Within r2SCAN, Ra<sub>2</sub>N<sub>2</sub>(CN<sub>2</sub>) (space group C2/m) is found to have an atomic volume of 21.2 Å³/atom.

Within r2SCAN, KOs<sub>2</sub>O<sub>6</sub> (space group Fd-3m) is found to have an atomic volume of 14.3 Å³/atom. Experimentally, KOs2O6 (Fd-3m) has a volume of 14.25 Å³/atom (diffraction).

Within HSE06, ordered Hf<sub>0.5</sub>Ti<sub>0.5</sub>O<sub>2</sub> (space group Pnc2) (spin-restricted) is found to have an atomic volume of 11.2 Å³/atom.

Within r2SCAN, LiIrSiO4 (space group P4122) is found to have an atomic volume of 9.9 Å³/atom.